DFT results

Calculations on the (010) surface of Ag2InSn (P21/m) (4.9 Å thick) with r²SCAN (remark: doubtful: it includes the strain energy of another functional's geometry) yield a specific surface energy of 0.5 J m⁻².
Experiment gives CdS (phase not stated) an ionisation energy of 6.7 eV (single crystal, (110) face, 1x1 surface). With HSE06@PBE, we obtain for the (110) surface of zinc blende cadmium sulfide (6.2 Å thick) an ionisation energy of 6.5 eV.
With PET-OMAD-S (machine-learned potential), we obtain for the (100) surface of TiPtSiGe (Pmn21) (7.3 Å thick) a specific surface energy of 1.6 J m⁻².
With PET-OMAD-S (machine-learned potential), we obtain for ordered Sn0.5Ge0.5 (P63mc) a heat of formation of 0.0 eV per atom.
Calculations on As substituting for Si (site 9 of 9) in CSi3 (Pm) (1 in 18) with PBEsol yield a unit-cell edge length a of 6.143 angstrom, a unit-cell edge length b of 3.453 angstrom, a c lattice constant of 8.564 angstrom, an average nearest-neighbor distance at the 3-coordinate dopant site of 2.220 angstrom and a volume change per atom of 3.186 %.
With SevenNet-l3i5 (machine-learned potential), we obtain for a neutral O vacancy (site 1 of 3) in Ta2O5 (Cmmm) (28-atom cell, Ta-rich) an energy of formation of 1.4 eV.
With AM05+U, we obtain for Li4SbVO6 (C2) a magnetic moment per atom of 0.2 μ_B/atom.
Calculations on CoCuO4 (Cmmm) with PBEsol yield a magnetic moment per atom of 0.3 μ_B/atom.
With HSE06@PBE, we obtain for a nanosheet of ordered WS1.5Se0.5 (Pm) (1 layer thick) a calculated smallest valence-to-conduction band gap at the same k-point of 2.360 eV.
Calculations on the (010) surface of ordered Hf0.5Ti0.5Si (P21/m) (5.6 Å thick) with PET-MAD-S 1.6 (machine-learned potential) yield a specific surface energy of 2.0 J m⁻².
With r²SCAN, we obtain for a Zn_Pd center in face-centered cubic palladium (1 out of 27) a substitution energy E_sub of -1.7 eV.
With PBE, we obtain for a V_Na× center in Na6CdCl8 (Fm-3m) (supercell size: 30 atoms) a maximum atom-resolved spin moment of 0.091 μ_B.
With MACE-MPA-0 (machine-learned potential), we obtain for a V_O× center (next to 1 Zr) in ordered PbZr0.5Ti0.5O3 (P4mm) (supercell size: 30 atoms, reference: pure elements) an energy of formation of 4.9 eV.
Calculations on the (11-20) surface of YLuO3 (P63/mmc) (3.6 Å thick) with PBEsol yield a mean nearest-neighbor separation of 2.094 angstrom, a distance between the top and bottom atomic planes of the slab of 2.165 angstrom and a minimum nearest-neighbour distance of 2.016 angstrom.
In experiments on PtO2 (P-3m1), the band gap is 1.8 eV (nanostructure, quoted from Jin et al.). With LDA, we obtain for a nanosheet of alpha-platinum dioxide (P-3m1) (4-layer-thick film) a calculated electronic band gap of 1.4 eV.
With PBE, we obtain for the (010) surface of ordered Ga0.75Al0.25N (Cm) (8.0 Å thick) a mean nearest-neighbor separation of 1.889 angstrom, a distance between the top and bottom atomic planes of the slab of 6.510 angstrom and a minimum nearest-neighbour distance of 1.800 angstrom.
With r²SCAN, we obtain for the (100) surface of ordered CdS0.5Se0.5 (P4/nmm) (6.0 Å thick) a mean nearest-neighbor separation of 2.663 angstrom, a distance between the top and bottom atomic planes of the slab of 4.019 angstrom and a minimum nearest-neighbour distance of 2.585 angstrom.
With HSE06, we obtain for the (11-20) surface of MgHg2S2Se (P3m1) (8.4 Å thick) a calculated electronic band gap of 2.1 eV.
Calculations on the (11-20) surface of ordered HgS0.5Te0.5 (R3m) (8.7 Å thick) with PBE yield an electron affinity χ of 4.4 eV.
Calculations on ordered Sn0.5Ge0.5N (Ima2) with RPBE yield a calculated electronic band gap of 0.8 eV.
Measurements on bulk CdSnO3 (ilmenite, R-3) find a band gap of 3.07 eV. Calculations on the (11-20) surface of ilmenite cadmium metastannate (11.0 Å thick) with PBE0 yield a calculated electronic band gap of 3.3 eV.
With PBEsol, we obtain for the (10-10) surface of Zr2TiN3 (P-3m1) (5.5 Å film) a mean nearest-neighbor separation of 2.029 angstrom, a distance between the top and bottom atomic planes of the slab of 4.195 angstrom and a minimum nearest-neighbour distance of 1.916 angstrom.
Experiment gives PbS (Fm-3m) an electron affinity of 4.6 eV (300 K). Calculations on the (001) surface of B1 lead sulfide (9.0 Å thick) with revTPSS yield an electron affinity χ of 3.4 eV.
Calculations on a Pb_As center in SrIn2As2 (P63/mmc) (1 out of 12) with PBEsol (remark: doubtful) yield a substitution energy E_sub of 1.8 eV.